First-principles data

crystal; symmetry; case; functional; remark; result; experiment
InGaAl3Sb5; R3m; +3% biaxial strain in the (0001) plane, other dimensions held; DFT-HSE06; -; calculated Eg 0.53 eV; -
GaNiPt2; No. 123; -; DFT-r2SCAN; -; calculated Eg 0.00 eV; -
PbSnSTe; P21/m; -; rMS-RPBEl; doubtful: it includes the strain energy of another functional's geometry; ΔHf -0.30 eV per atom; -
CoMn7; No. 166; -; DFT-r2SCAN; -; magnetization M 3.53 μ_B/atom; -
La2SbSe; No. 227; -; TM; -; D(E) averaged from about 0.4 eV below to about 0.4 eV above EF 0.436 states/eV per atom; -
CdNi2AgSc4; No. 166; -; PET-OMat-S (machine-learned potential); -; bulk elastic modulus 85 GPa; -
MnKAgTe2; No. 119; -; DFT-PBEsol; -; electron effective mass 1.10 m_0; -
Al5SiS4; No. 87; -; MGGAC; -; D(E) averaged from about 0.2 eV below to about 0.2 eV above EF 0.229 states/eV per atom; -
chalcopyrite GaCuS2; -; under uniaxial strain of +1.5% in the [100] direction; DFT-PBEsol; -; calculated min. direct gap 0.819 eV; unstrained GaCuS2 (chalcopyrite, I-42d): band gap 2.4 eV (direct)
YPO4; I41/amd; -; DFT-HSE06; -; volume 10.0 Å³ per atom; volume 11.90 Å³/atom (diffraction)
AlMo2Ti3; No. 123; pressure: 12 GPa; optB88-vdW; -; volume 15.0 Å³ per atom; -
Ru3V5; No. 123; biaxially strained by +2.25% in the (001) plane, cell otherwise fixed; rVV10; -; "D(E) averaged from about 0.2 eV below to about 0.2 eV above EF 1.232 states/eV per atom; energy difference ΔE with respect to the unstrained lattice 22.10 meV atom⁻¹; average in-plane stress (σxx + σyy)/2 (tensile > 0) 10.88 GPa"; -
Zn5MgS6; No. 21; under uniaxial strain of -1% in the [001] direction; DFT-r2SCAN; -; "length of lattice vector a 5.452 angstrom; lattice parameter b 16.37 angstrom; length of lattice vector c 5.374 angstrom; density 3.764 g/cm^3; mean NN distance 2.342 angstrom; d_min(Mg–first shell) 2.419 angstrom"; -
stannite ZnCu2GeSe4; No. 121; pressure: 1 GPa; DFT (LDA); -; volume 20.7 Å³ per atom; ZnCu2GeSe4 (I-42m) at ambient pressure: volume 21.73 Å³/atom (diffraction)
Ag2Ba2S2Se; No. 12; -; r2SCAN+D3(BJ); -; hole effective mass (harmonic mean over directions) 0.857 m_0; -
Si5Ge6C; No. 6; pressure: 3 GPa; DFT-r2SCAN; -; volume 19.0 Å³ per atom; -
Bi2Sb4O8BrCl; No. 139; -; DFT-PBEsol; -; ΔHf -1.31 eV per atom; -
In2Ni3Se2; No. 166; -; r2SCAN+rVV10; -; volume 16.9 Å³ per atom; -
Ni2Co3IrRu2; No. 47; -0.75% isotropic strain within the (001) plane; DFT (LDA); -; magnetization M 0.58 μ_B/atom; -
InCs2Sb; No. 11; uniaxial strain ∥ [010]: +1%, transverse dimensions constant; DFT-HSE06; -; calculated Eg 0.78 eV; -
MoCs2I3Br3; No. 164; +1% isotropic strain within the (0001) plane; DFT-HSE06; -; largest local magnetic moment (spin contribution) 1.803 μ_B; -
Ag3Au4Mn2; No. 12; -; DFT (LDA); -; magnetization M 0.92 μ_B/atom; -
ZrSnS2Te2; P-3m1; -; BEEF-vdW; doubtful; D(E) averaged from about 0.2 eV below to about 0.2 eV above EF 0.457 states/eV per atom; -
Ni2Mo3Ru3; No. 99; lattice fixed to that of W3Mo3Ni2; DFT-r2SCAN; -; "single-crystal elastic constant C33 302.2 GPa; single-crystal elastic constant C44 120.3 GPa; Poisson's ratio (Hill) 0.274; longitudinal wave velocity of the polycrystalline aggregate 5.716 km s⁻¹; polycrystalline transverse sound velocity 3.190 km s⁻¹; θD from the mean sound velocity 434.4 K"; -